According to DFT (PBE), P substituting for S in a sheet of TiSnSSe3 (1 in 6) has a unit-cell edge length a of 3.607 angstrom, a length of lattice vector b of 6.566 angstrom, a thickness between the outermost atoms of 3.295 angstrom, a mean dopant–neighbour distance over the 2 closest atoms of 2.428 angstrom and a change in the in-plane area per atom of -0.900 %.
At the PBE+D3(BJ) level, LiAuI4 (P21/c) shows a directional harmonic mean hole mass ⟨1/m_h*⟩⁻¹ of 0.992 m_e.
According to DFT (PBE), wurtzite ZnO (P63mc) has a volume per atom of 12.4 Å3/atom. In experiments on ZnO (P63mc), the volume is 11.90 Å³/atom (298 K, diffraction).
At the B3LYP level, a neutral Ge vacancy in GeSiO4 (P-421m) (24-atom cell) shows a calculated max. energy gap near E_F of 3.062 eV, a calculated energy gap between occupied and unoccupied states of 0.319 eV, a total magnetization of the cell of 4 μB and a largest single-site spin moment (m_max) of 0.515 μB.